TiMo15 [Pm-3m] | r2SCAN meta-GGA | computed band gap: 0.00 eV
Ca₃O₈V₂ [C2/m, no. 12] | DFT (PBEsol) | computed band gap: 3.39 eV [experiment: Ca3O8V2 (R3c): band gap 3.55 eV (powder, UV-vis diffuse reflectance)]
Cs₄S₃Se₂Te [P1, no. 1], P1-ordered, unlike-pair fraction 75% | DFT-LDA (remark: doubtful: a label or description may not fit the structure that was computed) | computed band gap: 0.78 eV
CCr₃N₅Ti₃ [P3m1, no. 156] | r2SCAN+rVV10 | computed band gap: 0.00 eV
KLiNb₂O₆ [Amm2, no. 38] | SCAN0 | computed band gap: 4.83 eV
U2Ni3Al [P63/mmc], +2.4% uniaxial strain along [11-20], other dimensions held | DFT-LDA | computed band gap: 0.00 eV
HfS₈Ti₃ [R3̄m, no. 166] | r2SCAN+D3(BJ) | computed band gap: 0.31 eV
PSnTi₂ [P6₃/mmc, no. 194] | r2SCAN meta-GGA | computed band gap: 0.00 eV
H₂La₂STe [P3̄m1, no. 164], +3% strain along [11̄00], no Poisson relaxation | WC | computed band gap: 1.65 eV
Mn2MoS4Se2 [P3m1] | r2SCAN+rVV10 | computed band gap: 0.00 eV
GeSSeSn [Pm, no. 6] | GLLB-SC | computed band gap: 0.75 eV
beta-InSe, pressure: 2 GPa | HSE06+D3 | computed band gap: 1.28 eV [experiment: InSe (P63/mmc) at ambient pressure: band gap 1.27 eV (300 K, optical absorption)]
C₅H₆N₂O₄ [P1̄, no. 2] | r2SCAN+D3(BJ) | computed band gap: 3.57 eV
Ga₂Ir₂Mg [P4/mbm, no. 127] | HSE12s | computed band gap: 0.00 eV
SeSn [P2₁/m, no. 11] | HSE06 hybrid DFT | computed band gap: 0.95 eV [experiment: SeSn (orthorhombic (GeS-type, Pnma)): band gap 0.99 eV (single crystal, 20 K, x-polarised optical absorption)]
Y3FeMg5 [P-62m], on the lattice of Y3FeIn5 | HSE06 hybrid DFT | computed band gap: 0.00 eV
Hf5Se9Te [P3m1], -2% biaxial strain in the (0001) plane | HSE06+D3(BJ) | computed band gap: 0.00 eV
C₂H₆Br₅SeTa [Cmc2₁, no. 36] | RS-DDH | computed band gap: 3.81 eV
As₄SSc₄Zn [R3m, no. 160] | HSE06 hybrid DFT | computed band gap: 2.04 eV
FeSn2TaO8 [Immm] | r2SCAN+rVV10 (remark: not the ground state) | computed band gap: 1.51 eV
alpha-CO | DD-RSH-CAM | computed band gap: 12.99 eV
tetragonal MoO₂, (110)-plane biaxial strain: -0.75% | TM | computed band gap: 0.00 eV
CaO₂Sr [P3̄m1, no. 164] | HSE06 hybrid DFT | computed band gap: 4.62 eV
CoI₂, two-dimensional crystal | DFT-LDA | computed band gap: 0.00 eV
HfZr4Zn [P4/mmm], +1.5% biaxial strain in the (100) plane | r2SCAN meta-GGA | computed band gap: 0.00 eV
Ag₂BaO₈Sr [P1, no. 1], fixed BaSrCu₂O₈ cell | GW (G₀W₀@r2SCAN) | computed band gap: 2.05 eV
AgPbSeF [P4/nmm], +2% biaxial strain in the (001) plane, other dimensions held | HSE06 hybrid DFT | computed band gap: 1.89 eV
Be₂SSe [I4̄2d, no. 122], (100)-plane biaxial strain: -1% | HSE06 hybrid DFT | computed band gap: 3.59 eV
Al₅CoCu₂NiRu [Amm2, no. 38] | rMS-RPBEl | computed band gap: 0.00 eV
CdMg₂Se₄TeZn₂ [Cm, no. 8], Cm-ordered, unlike-pair fraction 50% | HSE06 hybrid DFT | computed band gap: 1.59 eV
MgHgZn2S3Se [Cm] | RS-DDH | computed band gap: 2.32 eV
BrINa₂ [P4/mmm, no. 123] | GW (G₀W₀@PBEsol) | computed band gap: 6.06 eV